DFT results

1. Al₁₂Sb₃PAs₈ (Cm), biaxially strained by +1.5% in the (001) plane: PBE0@PBE computed band gap 2.58 eV
2. In₂Ga₂SbBi₃ (Pm): DFT-PBEsol formation energy 0.03 eV per atom
3. SrMgOS (R3m), P = 4 GPa: DFT-PBE volume 17.1 Å³ per atom
4. ordered Cd₀.₅Hg₀.₅S₀.₅Se₀.₅ (P3m1), biaxially strained by -2% in the (0001) plane: PET-OMAD-S (machine-learned potential) (remark: without LO-TO splitting) highest zone-center phonon 263 cm⁻¹
5. LaScO₃ (lanthanum scandium oxide) (P3m1): rSCAN (remark: doubtful: it includes the strain energy of another functional's geometry) formation energy -3.66 eV per atom
6. SiO2 (P41212), at 4 GPa: PBE+D3(BJ) volume 11.9 Å³ per atom; vs observed: SiO2 (P41212) at ambient pressure: volume 14.11 Å³/atom (10 K, diffraction)
7. ordered Hf₀.₅Zr₀.₅Si₀.₇₅Ge₀.₂₅ (Pm), biaxially strained by +2.4% in the (001) plane, cell otherwise fixed: DFT-PBE density of states within about 0.2 eV of the Fermi level 0.284 states/eV per atom
8. GeSiO4 (Cmmm), at 3 GPa: DFT (r2SCAN) hole mass (harmonic mean over directions) 1.276 m_e